DFT results

## monoclinic Gd$_{2}$O$_{3}$
r2SCAN meta-GGA results
calculated band gap: 3.99 eV
measured: optical gap 5.1 eV (roughly, at an unstated temperature, by electron energy-loss spectroscopy, on a thinned polycrystal)

## Al2 K1 Na1 S2 Te2 (#90)
r2SCAN+rVV10 results
calculated band gap: 2.57 eV

## Ca1 I1 O6 Rb3 (#167)
HSE06 hybrid DFT results
calculated band gap: 3.93 eV

## FeSn2(CN)6 (P-3)
r2SCAN+rVV10 results
calculated band gap: 3.74 eV

## Cu3 Ir8 Li4 Sb4 Sc3 Sn6 Zr7 (#8)
DD-r2SCANH with spin-orbit coupling results
calculated band gap: 0.89 eV

## As3 Se6 Y7 (#148)
HSE06 hybrid DFT results
calculated band gap: 0.98 eV

## Li4Mg2GeSi3Te4S8 (P1)
HSE06 hybrid DFT results
calculated band gap: 2.16 eV

## Cd$_{3}$ZnO$_{4}$ (cadmium zinc oxide) (#31)
HSE06 hybrid DFT results
calculated band gap: 1.31 eV
measured: Cd3ZnO4 (alloy, Fm-3m): optical gap 2.8 eV